ordered In0.5Ga0.5S, two-dimensional crystal by GLLB-SC -> calculated energy gap 3.15 eV
gamma-Si3N4 (Fd-3m), at 3 GPa by HSE06@PBE -> calculated energy gap 4.79 eV; vs lab value: Si3N4 (c (cubic), Fd-3m) at ambient pressure: band gap = 4.8 eV
Co6VO8 (R-3m) by r²SCAN -> net magnetization 0.07 μB per atom
ordered Ga0.5Al0.5N (P3m1), +1.5% (0001) biaxial strain by MACE-MPA-0+D3(BJ) (machine-learned potential) -> mean atomic volume 11.2 Å3/atom
ScYAl2O6 (P-3m1), -2% biaxial strain in the (0001) plane by LDA (remark: doubtful) -> electron effective mass 0.43 m0
ZrMoN2 (P-3m1), -4.5% biaxial strain in the (0001) plane by GGA-PBE -> mean atomic volume 10.4 Å3/atom
MgZn2O3 (P-3m1), +3% (0001) biaxial strain by GW (G0W0@PBE) -> calculated energy gap 3.14 eV; vs lab value: MgZn2O3 (alloy, P63mc): band gap = 3.99 eV (film, optical transmission)
Sb2STe2 (R3m) by PBEsol+D3(BJ) -> reciprocal of the direction-averaged inverse hole effective mass 0.221 m0
SrCaSn2O6 (P4/mmm) by CHGNet 0.3.0 (machine-learned potential) -> lowest zone-centre optic mode frequency (negative when imaginary) -200.6 cm^-1
BiScO3 (R3c), (0001) biaxial strain, ε∥ = -1.5%, ε⊥ = 0 by LDA+SOC -> electron effective mass 0.82 m0
W3VSi8 (C2/m) by GGA-PBE -> density of states N(E) averaged over approximately EF ± 0.4 eV 0.244 states/eV per atom
ordered Ta0.25Nb0.75P (Cmmm) by PET-OMat-S (machine-learned potential) -> heat of formation -0.55 eV per atom
NiAs-type MoN (P63/mmc), -0.75% biaxial strain in the (11-20) plane by GGA-PBE -> density of states N(E) averaged over approximately EF ± 0.2 eV 0.469 states/eV per atom, ⟨vF⟩ 6.878 10⁵ m/s, ΔE vs. the undeformed cell 2.631 meV per atom, mean biaxial stress (tension positive) -5.499 GPa
Ga3AlO6 (Cm), -0.8% uniaxial strain along [010] by PET-MAD-S 1.6+D3(BJ) (machine-learned potential) -> mean atomic volume 10.1 Å3/atom
Hf2N2O (I4/mmm) by GGA-PBEsol -> bulk modulus B0 170 GPa
CaCdSn (P-62m) by LDA -> mean atomic volume 24.4 Å3/atom
YNbO4 (P-4m2) by LDA -> mean atomic volume 11.1 Å3/atom; vs lab value: YNbO4 (C2/c): volume = 12.22 Å³/atom (diffraction)
AlN, (0001) biaxial strain, ε∥ = +1.5%, ε⊥ = 0 by HSE06@PBE -> calculated minimum vertical band gap 5.237 eV; vs lab value: unstrained AlN (wurtzite, P63mc): band gap = 6.2 eV (298 K)
W3MoS8 (P-6m2), +3% biaxial strain in the (0001) plane by GGA-PBE -> calculated minimum vertical band gap 1.194 eV; vs lab value: Mo0.25W0.75S2 (alloy, P63/mmc): optical gap = 1.9 eV (1 layer, reflectance contrast at room temperature)
KLiS (P63/mmc) by GGA-PBEsol (remark: doubtful) -> lattice parameter c 8.795 Å
LiInO2 (R-3m), -1.5% uniaxial strain along [0001] by PBE+D3(BJ) -> ΔE vs. the undeformed cell 1.028 meV per atom, uniaxial stress σ (positive in tension) -1.985 GPa
O3-NaCoO2 by GGA-PBEsol (remark: doubtful) -> one-third of the trace of the high-frequency dielectric tensor 8.169, n∞ (orientational average) 2.858
SnO2 (P42/nmc) by RPBE -> mean atomic volume 12.2 Å3/atom; vs lab value: SnO2 (P42/mnm): volume = 11.97 Å³/atom (diffraction)
SrV2As2 (P-3m1), at the lattice parameters of SrMn2As2 by GGA-PBEsol -> net magnetization 0.00 μB per atom